DFT results

Q: What does vdW-DF3-opt2 give for AgAuS₂ in #12?
A: The average volume per atom is 20.2 Å3/atom.

Task: estimate the r²SCAN result for Ca₃Pd₄As₄ in #71.
Answer: average volume per atom 20.1 Å3/atom

Q: What does r²SCAN give for Cu₄ZnAl₅ in #164?
A: The average volume per atom is 14.4 Å3/atom.

Q: What does r²SCAN+rVV10 give for Sb₄Te₅Se in #8?
A: The average volume per atom is 31.9 Å3/atom.

Q: What does HSE give for HfSe₂S in #11?
A: The average volume per atom is 24.1 Å3/atom.

Q: What does HSEsol give for Ag₄Zn₇In₄SnTe₁₆ in #82?
A: The average volume per atom is 31.2 Å3/atom.

Task: estimate the r²SCAN result for SrZnO₂ in #62.
Answer: average volume per atom 13.8 Å3/atom
Experimentally, it has a volume of 13.90 Å³/atom (diffraction).

Q: What does r²SCAN give for ZnBe₂S₃ in #9?
A: The average volume per atom is 16.0 Å3/atom.

Q: What does r²SCAN+rVV10 give for P₄Te₃Se₃ in #8?
A: The average volume per atom is 25.1 Å3/atom.

Task: estimate the r²SCAN+U result for Ba₂YFeO₅ in #14.
Answer: average volume per atom 16.7 Å3/atom

Task: estimate the r²SCAN result for ScPd₁₅Cu₄ in #123.
Answer: average volume per atom 14.4 Å3/atom

Q: What does r²SCAN give for YbNb15 in Pm-3m (no spin)?
A: The average volume per atom is 18.5 Å3/atom.

Task: estimate the r²SCAN+rVV10 result for Ca₂VO₃ in #164.
Answer: average volume per atom 12.1 Å3/atom

Q: What does r²SCAN give for Cu₂Mn₃O₈ in #12?
A: The average volume per atom is 10.0 Å3/atom.
Measurements on it find a volume of 10.04 Å³/atom (diffraction).

Task: estimate the r²SCAN+rVV10 result for CaAgBi₂ in #129.
Answer: average volume per atom 26.8 Å3/atom

Task: estimate the r²SCAN result for Sr₂Bi₂O₅ in #62.
Answer: average volume per atom 19.0 Å3/atom

Q: What does r²SCAN give for K2Ag2Zn15 in R-3m?
A: The average volume per atom is 17.0 Å3/atom.

Q: What does r²SCAN give for LaRuIn₂ in #63?
A: The average volume per atom is 23.2 Å3/atom.

Task: estimate the r²SCAN+rVV10 result for LaPt4In6 in I-42m.
Answer: average volume per atom 22.2 Å3/atom

Q: What does r²SCAN give for Mn₂Co₃Si in #194?
A: The average volume per atom is 12.2 Å3/atom.

Q: What does r²SCAN+rVV10 give for SiBr₂Cl₂ in #14?
A: The average volume per atom is 30.6 Å3/atom.

Q: What does r²SCAN give for Cs₂NbF₆ in #164?
A: The average volume per atom is 19.3 Å3/atom.
As measured, it has a volume of 19.50 Å³/atom (293 K, diffraction).

Q: What does r²SCAN give for Ba₂Ta₅O₉ in #123?
A: The average volume per atom is 13.3 Å3/atom.

Q: What does r²SCAN+rVV10 give for SnTeS in #14?
A: The average volume per atom is 33.1 Å3/atom.

Task: estimate the r²SCAN result for Hg₄TeS₃ in #31.
Answer: average volume per atom 28.2 Å3/atom

Task: estimate the HSE result for AgZn₂BO₄ in #121.
Answer: average volume per atom 10.5 Å3/atom

Q: What does HSE give for olivine-type LiScSiO₄?
A: The average volume per atom is 10.7 Å3/atom.
Experiment gives it a volume of 10.70 Å³/atom (diffraction).

Task: estimate the r²SCAN result for Ir₂VSn in #139.
Answer: average volume per atom 15.3 Å3/atom

Q: What does r²SCAN give for SrGaGeH in #156?
A: The average volume per atom is 19.2 Å3/atom.

Task: estimate the r²SCAN+rVV10 result for NaCo₂In₉ in #191.
Answer: average volume per atom 22.6 Å3/atom

Task: estimate the r²SCAN+rVV10 result for Hg19As10Br18 in P-1.
Answer: average volume per atom 28.2 Å3/atom
Experiment gives it a volume of 27.90 Å³/atom (diffraction).

Task: estimate the r²SCAN+rVV10 result for KPt₂In₂ in #139.
Answer: average volume per atom 23.2 Å3/atom